Computed values

optB88-vdW gives monoclinic TiSeTe (Pm, no. 6) (in the MoSeTe lattice) a density of states within about 0.4 eV of the Fermi level of 0.464 states/eV per atom.
PBEsol+D3 predicts that B4 magnesia (under 3 GPa) has a volume of 11 Å³/atom. In experiments on MgO (Fm-3m) at ambient pressure, the volume is 9.35 Å³/atom (300 K, diffraction).
MEAM (force field) gives Fe2Co3Ni3 (P-4m2) (+1% biaxial strain in the (001) plane) a volume of 11 Å³/atom.
r2SCAN predicts that AgCuNiAl (F-43m) has a theoretical band gap of 0.0 eV.
MACE-MPA-0 (machine-learned potential) predicts that tetragonal Al2LuYO6 (I-42m, no. 121) has a lowest optical phonon at the zone centre (negative if imaginary) of -196.0 cm⁻¹.
GW (G₀W₀@PBE) gives tetragonal yttrium oxytelluride (I4/mmm, no. 139) ((001) biaxial strain, ε∥ = +2%, ε⊥ = 0) a theoretical band gap of 2.0 eV.
PBEsol predicts that SiO2 (P1) has a volume of 17 Å³/atom. When it is measured, the volume is 14.74 Å³/atom (diffraction).
PBE gives tetragonal Al2PAs (P-4m2, no. 115) a lowest optical phonon at the zone centre (negative if imaginary) of 123.0 cm⁻¹.
HSE06@PBE gives tetragonal Zr2LaKO6 (P4/mmm, no. 123) a theoretical band gap of 4.9 eV.
PBE gives NbAlN2 (P-3m1) (remark: without LO-TO splitting) a highest zone-center phonon of 687 cm-1.
PBEsol predicts that orthorhombic Sn2Zn3Pt3 (Pmm2, no. 25) (-0.8% uniaxial deformation along [100]) has a longest distance from Sn to its first shell of neighbours of 3.349 Å and a mean transverse strain of 0.505 %.
PBE+D3(BJ) gives hexagonal zinc(II) oxide (P63/mmc, no. 194) a formation energy of -1.2 eV/atom. In the lab, ZnO (P63mc) shows a formation enthalpy of -83.17 kcal/mol (powder, 298 K, inactive, BET 0.5 m2/g).
PET-MAD-S 1.6+D3(BJ) (machine-learned potential) gives Sb4S3Te3 (C2/m) a formation energy of -0.2 eV/atom.
PBEsol predicts that rhombohedral InZnScO4 (R3m, no. 160) has a hole mass (harmonic mean over directions) of 1.902 m_e.
PBE gives a freestanding sheet of MoWO6 (remark: doubtful) an ionization potential of 8.3 eV.
PBE predicts that tetragonal CdHf2 (I4/mmm, no. 139) has a volume of 22 Å³/atom.
PBE+D3(BJ) gives rhombohedral NbSbCl (R3m, no. 160) a volume of 22 Å³/atom.
LDA predicts that TiSi3C4 (P3m1) has a hole mass (harmonic mean over directions) of 0.588 m_e.
MACE-MPA-0 (machine-learned potential) gives a freestanding sheet of VTeSe a lowest optical phonon at the zone centre (negative if imaginary) of 95.45 cm⁻¹.
PBEsol predicts that rhombohedral lithium osmate (R-3c, no. 167) has a lattice constant a of 5.096 Å, a lattice constant c of 13.01 Å, a density of 8.348 g/cm³, a mean distance to the nearest neighbour of 1.910 Å, a shortest distance from Li to its first shell of neighbours of 1.903 Å and a longest distance from Li to its first shell of neighbours of 1.903 Å. Experiment gives it a = 5.07, c = 13.224 Å (centrosymmetric R-3c, 300 K, neutron diffraction).
PET-OMat-S (machine-learned potential) predicts that monoclinic CrMoB8 (C2/m, no. 12) has a shear modulus (Hill average) of 230.1 GPa and a Young's modulus (Hill average) of 531.4 GPa.
LDA predicts that tetragonal GeSb2S4 (I-4m2, no. 119) has a volume of 23 Å³/atom.
GW (G₀W₀@LDA) predicts that trigonal Mo2SeTe3 (P3m1, no. 156) (remark: doubtful) has a theoretical band gap of 0.9 eV.
PBE predicts that tetragonal tungstic oxide (P4/nmm, no. 129) has a theoretical smallest direct gap of 0.592 eV. Experiment gives WO3 (P21/c) a smallest direct gap of 3.5 eV (direct optical gap, photoelectrochemical).